First-principles data

monoclinic La3LuO6 (Pm) | DFT-r2SCAN | average volume per atom 16 Å³/atom
monoclinic Al2B2GaN5 (Cm), -1% strain applied along the [001] axis | DFT-PBEsol | average volume per atom 9 Å³/atom
Cs2RbCrF6 (Fm-3m) | PBE+U | average volume per atom 20 Å³/atom
monoclinic CN2Zr3 (C2/m), C2/m atomic arrangement with 50% mixed pairs | PET-OMAD-S (machine-learned potential) | average volume per atom 12 Å³/atom
tetragonal ordered Hf0.75Zr0.25O2 (P-4m2), (001)-plane biaxial strain: +1.2% | DFT-PBE | average volume per atom 12 Å³/atom
tetragonal ordered Hf0.5Ti0.5O2 (P-4m2) | MACE-MPA-0 (machine-learned potential) | average volume per atom 11 Å³/atom
tetragonal CGePb2 (P-4m2) | PET-OMAD-S (machine-learned potential) | average volume per atom 24 Å³/atom
monoclinic AlCuO8W2 (C2/c) | PET-MAD-S 1.6 (machine-learned potential) | average volume per atom 10 Å³/atom
rhombohedral ordered Cd0.5Zn0.5O (R3m) | PET-OMat-S (machine-learned potential) | average volume per atom 15 Å³/atom
monoclinic FeKSe2 (C2/c) | DFT-r2SCAN | average volume per atom 28 Å³/atom
4H-CSi, (0001)-plane biaxial strain: +1.5% | MACE-MPA-0 (machine-learned potential) | average volume per atom 11 Å³/atom [measured: unstrained CSi (51-layer polytype, R3m): volume 10.34 Å³/atom (diffraction)]
Sn5Se2Te3 (R-3m), -2.4% uniaxial strain along [0001] | DFT-PBEsol | average volume per atom 29 Å³/atom
1T-HfSe2 (P-3m1), -3% biaxial strain in the (0001) plane | CHGNet 0.3.0+D3(BJ) (machine-learned potential) | average volume per atom 23 Å³/atom
cubic FeNi (Pm-3m) | DFT-PBEsol | average volume per atom 11 Å³/atom [measured: FeNi (P4/mmm): volume 11.49 Å³/atom (diffraction)]
PbCuO2 (P4/nmm), +1.6% biaxial strain in the (001) plane | DFT (LDA) | average volume per atom 15 Å³/atom
Au (Fm-3m) | DFT (LDA) | average volume per atom 17 Å³/atom [measured: volume 16.88 Å³/atom (293 K, diffraction)]
orthorhombic In2N5Sc2Y (Immm), (100)-plane biaxial strain: +1% | MACE-MPA-0 (machine-learned potential) | average volume per atom 13 Å³/atom
rhombohedral PtTe (R-3m), (0001)-plane biaxial strain: +0.5% | rev-vdW-DF2 | average volume per atom 23 Å³/atom [measured: unstrained PtTe (R-3m): volume 22.65 Å³/atom (diffraction)]
L12 TaCo3 (Pm-3m) | DFT-PBE | average volume per atom 12 Å³/atom [measured: volume 12.36 Å³/atom (diffraction)]
orthorhombic CoFe3Ni8 (Pmmm) | DFT-PBEsol | average volume per atom 11 Å³/atom
cubic Ag3Sb (Pm-3m) | SevenNet-l3i5 (machine-learned potential) | average volume per atom 20 Å³/atom [measured: Ag3Sb (Pmm2): volume 18.93 Å³/atom (diffraction)]
orthorhombic ordered W0.5Mo0.5O3 (Cmcm), Cmcm atomic arrangement with 67% mixed pairs | DFT-PBE | average volume per atom 14 Å³/atom
trigonal ordered BiTe0.5Se0.5 (P3m1), +1.5% strain applied along the [11-20] axis | PBE+D3(BJ) | average volume per atom 31 Å³/atom
hexagonal BN (P-6m2), (0001)-plane biaxial strain: +1% | r2SCAN+rVV10 | average volume per atom 9 Å³/atom [measured: unstrained BN (F-43m): volume 5.91 Å³/atom (diffraction)]